First-principles data

sinoite (disilicon dinitride oxide) | MACE-MPA-0 (machine-learned potential) | bulk modulus: 128 GPa
ordered Sn$_{0.125}$Si$_{0.875}$ in #6 | GGA-PBEsol | bulk modulus: 83 GPa
TiAgAl$_{2}$ in #160 | EAM (force field) | bulk modulus: 83 GPa
LiBiPCl in #31 | GGA-PBEsol | bulk modulus: 30 GPa
CrN (chromium(III) nitride) in #187 | PET-MAD-S 1.6 (machine-learned potential) | bulk modulus: 268 GPa [measured: CrN (Pnma): bulk modulus = 243 GPa (zero-pressure modulus from compression)]
ordered AlP$_{0.25}$As$_{0.5}$Sb$_{0.25}$ in #8 | PET-MAD-S 1.6+D3(BJ) (machine-learned potential) | bulk modulus: 67 GPa
Al$_{4}$Sb$_{3}$Bi in #25 | MACE-MPA-0 (machine-learned potential) | bulk modulus: 52 GPa
PbF2 in Fm-3m | GGA-PBE | bulk modulus: 68 GPa [measured: bulk modulus = 63 GPa (at 296 K, from adiabatic elastic data)]
CaMgNb$_{2}$P$_{4}$ in #123 | GGA-PBE | bulk modulus: 110 GPa
PtFeNi$_{6}$ in #65 | SevenNet-0 (machine-learned potential) | bulk modulus: 213 GPa
β′-ZnAg in #221 | GGA-PBE | bulk modulus: 92 GPa
SnGeSi2O8 in Pm | SevenNet-0 (machine-learned potential) | bulk modulus: 245 GPa
ordered CdS$_{0.5}$Te$_{0.5}$ in #156 | Stillinger-Weber (force field) | bulk modulus: 49 GPa
NbTi$_{2}$Si$_{6}$ in #21 | MACE-MPA-0 (machine-learned potential) | bulk modulus: 191 GPa
Cu (copper) in #225 | EAM (force field) | bulk modulus: 138 GPa [measured: bulk modulus = 137.8 GPa]
α-gallium mononitride, at 10 GPa | PET-OMat-S (machine-learned potential) | bulk modulus: 210 GPa [measured: GaN (wurtzite, P63mc): bulk modulus = 187 GPa (high-pressure X-ray diffraction)]
LiPbH$_{3}$ in #221 | GGA-PBEsol | bulk modulus: 46 GPa
Sr$_{4}$ScNbO$_{8}$ in #12 | SevenNet-l3i5 (machine-learned potential) | bulk modulus: 115 GPa
t-tellurium | LDA | bulk modulus: 40 GPa [measured: bulk modulus = 23.02 GPa (hexagonal)]
La$_{2}$CH in #166 | SevenNet-l3i5 (machine-learned potential) | bulk modulus: 54 GPa
Na$_{3}$AsS$_{3}$ (trisodium trithioarsenite) in #161 | GGA-PBEsol | bulk modulus: 24 GPa
Fe$_{6}$CuSn$_{4}$ in #166 | PET-OMat-S (machine-learned potential) | bulk modulus: 91 GPa
Ge9C in R3m | GGA-PBE | bulk modulus: 66 GPa
Cd$_{6}$S$_{5}$Te in #156 | Stillinger-Weber (force field) | bulk modulus: 59 GPa
ordered In$_{0.5}$Ga$_{0.5}$Sb in #156 | GGA-PBE | bulk modulus: 39 GPa
GaAs (gallium monoarsenide) in #186, on the lattice of InAs | GFN1-xTB (tight binding) | bulk modulus: 26 GPa [measured: unstrained GaAs (F-43m): bulk modulus = 75.4 GPa (298 K, adiabatic)]
ordered ZnS$_{0.5}$Se$_{0.25}$Te$_{0.25}$ in #156 | MACE-MPA-0 (machine-learned potential) | bulk modulus: 54 GPa
Ba$_{2}$TiFeO$_{6}$ in #123 | PET-OMat-S (machine-learned potential) | bulk modulus: 129 GPa
MnFePt in #156 | SevenNet-0 (machine-learned potential) (remark: not the ground state) | bulk modulus: 250 GPa
Na$_{3}$CuBr$_{4}$ in #215 | r²SCAN | bulk modulus: 20 GPa
zinc-blende mercury(II) selenide | GGA-PBEsol | bulk modulus: 51 GPa [measured: bulk modulus = 51.6 GPa (zinc blende, high-pressure elastic constant measurement)]
YZnSn in #74 | PET-OMat-S (machine-learned potential) | bulk modulus: 60 GPa